Y4Cu3Al5 (Amm2) by r²SCAN => formation energy -0.45 eV/atom
Fe6CoGa (P4/mmm) by r²SCAN => formation energy -0.10 eV/atom
Pt₂Li₅H₁₂ (R3̄m, no. 166) by r²SCAN => formation energy -0.38 eV/atom
Co₂Cs₃O₅ (C2/m, no. 12) by r2SCAN+U => formation energy -1.38 eV/atom
C₂O₂N₂S₂ (C2/c, no. 15) by r2SCAN+D4 => formation energy -0.15 eV/atom
Ti3Co3BeSi2 (P-62m) by PBE => formation energy -0.64 eV/atom
VLi₂O₃ (P1̄, no. 2) by r2SCAN+U => formation energy -2.46 eV/atom
Mo₂AlLi₃O₆ (C2/m, no. 12) by r2SCAN+U => formation energy -2.34 eV/atom
V₂BeO₆ (P1̄, no. 2) by r2SCAN+U => formation energy -2.45 eV/atom
TaRh₂SbO₈ (Imm2, no. 44) by r²SCAN => formation energy -1.74 eV/atom
Ca₃Tl₄O₉ (C2/m, no. 12) by HSE06 => formation energy -1.49 eV/atom
Mn₂YCaO₆ (P2₁/m, no. 11) by r2SCAN+U => formation energy -2.81 eV/atom
Mg2H(BH4)3 (C2) by r²SCAN => formation energy -0.24 eV/atom
VAg₄O₄Cl (I4̄, no. 82) by r2SCAN+rVV10 => formation energy -1.12 eV/atom
Cr₃N₂ (I4/mmm, no. 139) by PBE => formation energy -0.34 eV/atom
Al₃CoO₆ (R3, no. 146) by r²SCAN => formation energy -2.79 eV/atom
CaKrCl₂ (R3̄m, no. 166) by r2SCAN+rVV10 => formation energy -2.11 eV/atom
Ni₂LiP₂ (I4/mmm, no. 139) by PBE => formation energy -0.62 eV/atom
Gd2Zr2O7 (Fd-3m) by r²SCAN => formation energy -3.75 eV/atom
γ-FeO(OH) (Cmc21) by r2SCAN+U+rVV10 => formation energy -1.46 eV/atom [experimental value: formation enthalpy = -549.6 kJ/mol (at 298 K, by acid-solution calorimetry)]
CrSeI (F-43m) by r2SCAN+rVV10 => formation energy -0.73 eV/atom
aluminum thiophosphate (P4₂/nmc, no. 137) by r2SCAN+rVV10 => formation energy -0.66 eV/atom
MnPt2Cu (P4/mmm) by r²SCAN => formation energy -0.47 eV/atom
TaTlCs₂S₄ (P2₁2₁2, no. 18) by r2SCAN+rVV10 => formation energy -1.27 eV/atom